Calculated properties

[PBEsol] LuAlTa2O8 [Cmmm]: cell volume per atom = 12 Å³/atom
[PBEsol] AlB2-type HfB2, -1.5% uniaxial strain parallel to [11-20] (remark: without LO-TO splitting): maximum zone-center phonon frequency (no LO-TO splitting) = 872 1/cm
[LDA] La2 O6 Sc1 Y1 [P1] (remark: doubtful): reciprocal of the direction-averaged inverse hole effective mass = 3.411 mₑ
[r²SCAN] RuTeF [P3m1]: DOS within ~0.2 eV of EF = 0.641 states/eV per atom, average electron speed at the Fermi level = 1.936 10⁵ m/s, spin polarisation near the Fermi level = -100 %, largest single-site spin moment (m_max) = 0.955 μB
[MACE-MPA-0 (machine-learned potential)] Ga2 Ge1 Rh2 [P-3m1]: second-order elastic constant C44 = 49.63 GPa, polycrystalline Poisson's ratio ν (Hill average) = 0.349, longitudinal wave speed cL in a polycrystal = 4.875 km/s, vt (polycrystal) = 2.348 km/s, θD from elastic constants = 311.4 K
[r²SCAN] Al1 As1 B1 Sb1 [R3m], at p = 2 GPa: cell volume per atom = 19 Å³/atom
[r²SCAN] scheelite-type BaMoO4 [I41/a], biaxial ε∥ = +0.75%, (001) plane: cell volume per atom = 17 Å³/atom; vs observed: unstrained BaMoO4 (I41/a): volume = 16.67 Å³/atom (298 K, diffraction)
[PBEsol] Au8 Ti1 Zr1 [P4/m]: DOS within ~0.4 eV of EF = 0.575 states/eV per atom, G_VRH = 47.05 GPa, E_VRH = 129.5 GPa, highest phonon frequency at q = 0 for the cell used in the calculation = 209.3 1/cm, formation energy referenced to the I4/m phases of TiAu4 and ZrAu4 = 1.076 meV per atom, polycrystalline Poisson's ratio ν (Hill average) = 0.377
[PBEsol] Cu1 Ir1 La1 [Imma]: electron-phonon resistivity at 300 K = 41 uOhm cm
[AM05+SOC] bcc Ta, [111] axis strained by +2.4%, remaining dimensions unchanged: DOS within ~0.2 eV of EF = 1.417 states/eV per atom, average electron speed at the Fermi level = 5.679 10⁵ m/s, E(ε) − E(0) = 8.752 meV per atom, σ_uniaxial (tensile > 0) = 6.743 GPa
[HISS+SOC] In2S2Se [Cc]: computed minimum direct band gap = 2.600 eV, reciprocal of the direction-averaged inverse hole effective mass = 0.708 mₑ, G_VRH = 14.15 GPa, E_VRH = 34.84 GPa, polycrystalline Poisson's ratio ν (Hill average) = 0.231, longitudinal wave speed cL in a polycrystal = 3.025 km/s
[r2SCAN+rVV10] HfZrPt2Se4Te4 [C2/m]: E_form = -0.7 eV per atom
[HSE06] H1 Mg1 P1 Ra1 [P3m1], biaxial ε∥ = -0.5%, (0001) plane (remark: without LO-TO splitting): maximum zone-center phonon frequency (no LO-TO splitting) = 1027 1/cm
[HSE06] Al3 Ga1 In4 P8 [P-4m2]: computed minimum direct band gap = 2.318 eV
[LDA (VWN)+SOC] Hf1 Mo1 Ta2 [P4/mmm], lattice fixed to that of TiTa2Mo: DOS within ~0.2 eV of EF = 1.191 states/eV per atom, average electron speed at the Fermi level = 4.460 10⁵ m/s
[HISS] CdThF6 [Fm-3m], on the lattice of CaThF6 (remark: without LO-TO splitting): maximum zone-center phonon frequency (no LO-TO splitting) = 575 1/cm
[AM05] Ag1 Co3 Mo2 [P-6m2] (remark: doubtful: it includes the strain energy of another functional's geometry): E_form = 0.3 eV per atom
[PBEsol+D3(BJ)] Cs1 In1 O4 Rb1 Tl1 [P2/m] (remark: doubtful: it includes the strain energy of another functional's geometry): formation energy referenced to the P2/m phases of Rb2TlInO4 and Cs2TlInO4 = 0.205 meV per atom
[SOGGA] NaCa2SbO [P4/mmm]: θD from elastic constants = 410.4 K
[PET-OMat-S (machine-learned potential)] Cu1 Pd2 Sc3 [P4/mmm]: K0 = 100 GPa
[HSE06] Ge1 O4 Sn1 [Pmmm]: computed band gap Eg = 2.7 eV
[LDA (VWN)] Ti3Nb2Co [P4/mmm]: computed band gap Eg = 0.0 eV
[HSE06] Ga2 In3 N6 Sc1 [P3m1]: cell parameter a = 3.412 Å, unit-cell parameter c = 16.56 Å, ρ_calc = 6.098 g/cm³, mean nearest-neighbour (NN) spacing = 2.034 Å
[HSE06] Mn1 S4 V2 [P-1], lattice fixed to that of MnCr2S4: largest single-site spin moment (m_max) = 4.219 μB